α-quartz SiO2 (P3221) was studied in r²SCAN+rVV10 (remark: without LO-TO splitting), where its ω_max(Γ) equals 1155 cm⁻¹. When SiO2 (P3221) is measured, the highest zone-centre phonon is 1157 cm⁻¹ (1.5 K, infrared reflectivity fit).
Within r2SCAN, MgSO4 (Pnma) (remark: without LO-TO splitting) is found to have an ω_max(Γ) of 1259 cm⁻¹. When MgSO4 (Pnma) is measured, the highest zone-centre phonon is 1256 cm⁻¹ (powder, Raman spectroscopy).
Within r2SCAN, Ca5Te4S (Immm) (remark: without LO-TO splitting) is found to have an ω_max(Γ) of 242 cm⁻¹.
Within r2SCAN, SrAl2SiO3N2 (P2_12_12_1, No. 19) (remark: without LO-TO splitting) is found to have an ω_max(Γ) of 1007 cm⁻¹.
Ba2GeS4 (Pnma, No. 62) was studied in r²SCAN+rVV10 (remark: without LO-TO splitting), where its ω_max(Γ) equals 430 cm⁻¹.